formula & symmetry & theory & formation energy from the elements [eV/atom] & lab value \\
\hline
NaKSe3 & Cmc2_1, no. 36 & DFT-PBE & -0.73 & - \\
RuVAs & F-43m, no. 216 & DFT (r2SCAN) & -0.46 & - \\
RbN3 & P4/mmm, no. 123 & r2SCAN+rVV10 & -0.22 & RbN3 (I4/mcm): formation enthalpy -3.766 kJ/mol, or -0.009757 eV/atom (298.15 K, National Bureau of Standards evaluation of thermochemical measurements) \\
Pt3Pa2SrP3 & P-6m2, no. 187 & DFT-PBEsol & -1.18 & - \\
Hg3Rb6Ge4O12 & P1, no. 1 & DFT (r2SCAN) & -1.58 & - \\
LaCuS2 & P3m1 & DFT-PBEsol & -1.38 & - \\
PbTi2C & P6_3/mmc, no. 194 & r2SCAN+rVV10 & -0.71 & - \\
Sb2Se3 & P63mc & r2SCAN+rVV10 & -0.14 & Sb2Se3 (Pnma): formation enthalpy -128.7 kJ/mol (298.15 K) \\
ZnBaS2 & Cmc2_1, no. 36 & r2SCAN+rVV10 & -1.70 & - \\
ordered Mg0.5Cd0.5O2H2 & P-3m1, no. 164 & r2SCAN+rVV10 & -1.52 & - \\
Li4CoH4 & I4/m & r2SCAN+rVV10 & -0.30 & - \\
PdCoMnTi & F-43m, no. 216 & DFT (r2SCAN) & -0.37 & - \\
Cu2BaAs2 & I4/mmm, no. 139 & DFT (LDA) & -0.56 & - \\
ordered Ba0.75Ca0.25TiO3 & Cm, no. 8 & DFT (r2SCAN) & -3.39 & - \\
In4Rb & I4/mmm, no. 139 & DFT (r2SCAN) & -0.25 & - \\
SrTlPOS3 & Pnma, no. 62 & DFT (r2SCAN) & -1.44 & - \\